Computed values

Tl2La2Ag4ThTe8 (C2/m, #12), temperature: 300 by Boltzmann equation in the hybrid HSE06 => direction-averaged lattice thermal conductivity κ_lat at 300 K from the HSE06 phonon BTE 0.31 W/m·K, lattice thermal conductivity along the least conductive direction at 300 K (BTE, HSE06) 0.17 W/m·K, highest-to-lowest directional ratio of lattice thermal conductivity κl at 300 K obtained by solving the BTE with HSE06 2.62, mean relative phonon linewidth at 300 K (HSE06) 7.9 %, relative coherence contribution to the lattice thermal conductivity at 300 K (HSE06) 42 %
BaLaAg2O4 (P4/mmm), (103) surface by DFT-r2SCAN => surface energy σ 0.65 J/m2
Sm2Zr3O9 (P-1, #2) by DFT-HSE06 (remark: 4f levels left out) => computed band gap 5.26 eV
HfO2 (P21/c, #14) by r²SCANh => V/N 11.6 A^3/atom [measured: HfO2 (Fm-3m): volume 11.15 Å³/atom (diffraction)]